orthorhombic Mo1 N3 Ti1 V1 (Imm2), under an applied pressure of 3 GPa by r²SCAN => longest distance from Ti to its first shell of neighbours 2.104 Å, change in volume -0.941 %
rhombohedral Ga1 In1 N1 Sb1 (R3m), (10-10) biaxial strain, ε = +0.8% by SevenNet-l3i5 (machine-learned potential) => volume 22.7 Å³/atom
tetragonal Bi1 Ca2 O6 Ta1 (I4/m) by CHGNet 0.3.0 (machine-learned potential) => volume 14.4 Å³/atom
tetragonal ordered Ge0.125Si0.875 (P-4m2) by r²SCAN => elastic constant C33 163.0 GPa, elastic constant C44 80.91 GPa, Poisson's ratio (Hill average) 0.210, Vickers hardness (empirical estimate) 10.24 GPa, longitudinal speed of sound in a polycrystal 8.210 km/s, transverse speed of sound in a polycrystal 4.976 km/s
β-CrPO4 (Cmcm), +3% biaxial strain in the (001) plane by PBE0 (remark: not the ground state) => largest spin moment on one atom 2.897 μB [expt.: unstrained CrPO4 (β, CrVO4 type, Cmcm): ordered moment 2.5 μB (for Cr, neutron diffraction)]
Pb2CaTa3O9 (P4/mmm) by MACE-MPA-0 (machine-learned potential) => volume 13.4 Å³/atom
rhombohedral Al2 Cu4 Pt1 (R3m), -1.6% axial strain in the [0001] direction by PBEsol => mean transverse strain 0.486 %
orthorhombic Ag2 As1 Cl1 Tl2 (Pmn2_1) by PBE => volume 29.1 Å³/atom
ScNbTe2 (P-3m1) by PBE => volume 22.9 Å³/atom
trigonal Bi2 O9 Pb4 (P-3m1) by PBE => density 9.110 g/cm³, mean distance to the nearest neighbour 2.272 Å, lattice constant a 6.165 Å, lattice constant c 7.702 Å, mean distance from the Bi site to its 3 nearest neighbours 2.111 Å
Zn2SnGeO6 (R3), +2.25% biaxial strain in the (0001) plane, other dimensions held by r²SCAN => electron effective mass 0.22 m_e
fluorite-type silicon(IV) oxide (Fm-3m) by PBE+D3 => theoretical smallest direct gap 2.021 eV [expt.: SiO2 (P42/mnm): optical gap 8.75 eV (single crystal, 290 K, optical absorption threshold)]
rhombohedral Cl8 Na2 V3 (R-3m) by PBEsol (remark: not the ground state) => largest spin moment on one atom 2.812 μB
B2 cobalt monoaluminide (Pm-3m), +1.5% axial strain in the [001] direction by WC => theoretical band gap 0.00 eV [expt.: unstrained CoAl (Pm-3m): band gap 0 eV (metallic, no gap)]
tetragonal ordered Mg0.5Hg0.5S (P-4m2), (001) biaxial strain, ε = -2.4% by PBEsol (remark: without LO-TO splitting) => highest zone-center phonon 349 cm-1
monoclinic In2 Na2 S3 (C2/m) by PBE => lattice constant a 6.941 Å, lattice constant b 12.01 Å, lattice constant c 8.860 Å, density 3.459 g/cm³, mean distance to the nearest neighbour 2.681 Å, β of the conventional cell 104.8 °
tetragonal Pt1 Si3 Sm1 (I4mm), (001) biaxial strain, ε = -1% by SevenNet-l3i5 (machine-learned potential) => energy relative to the unstrained cell 1.334 meV/atom, mean in-plane stress, positive in tension -1.203 GPa
monoclinic Co1 Ge2 Pd1 (P2_1) by MACE-MPA-0 (machine-learned potential) => formation energy -0.23 eV/atom
rhombohedral ordered Na0.5Li0.5TaO3 (R32) by LDA (remark: doubtful: it includes the strain energy of another functional's geometry) => formation energy -2.97 eV/atom
GaAl2B3N6 (Amm2), at 3 GPa by PET-OMAD-S+D3(BJ) (machine-learned potential) => volume 10.1 Å³/atom
orthorhombic Bi3 Ga1 In2 (C222), (100) biaxial strain, ε = +1.6% by PBEsol => longest distance from In to its first shell of neighbours 3.879 Å, strain normal to the (100) plane -1.186 %
MnCo (P4/mmm) by LAK => density of states within about 0.4 eV of the Fermi level 0.590 states/eV per atom, spin polarisation near the Fermi level -29.92 %, largest spin moment on one atom 3.932 μB
rhombohedral Co5 Pd1 (R32), -3% uniaxial deformation along [1-100], cell otherwise fixed by SCAN => magnetic moment 1.55 μB/atom
Mg4Co6O13 (Fmm2) by PBE+U => formation energy -1.78 eV/atom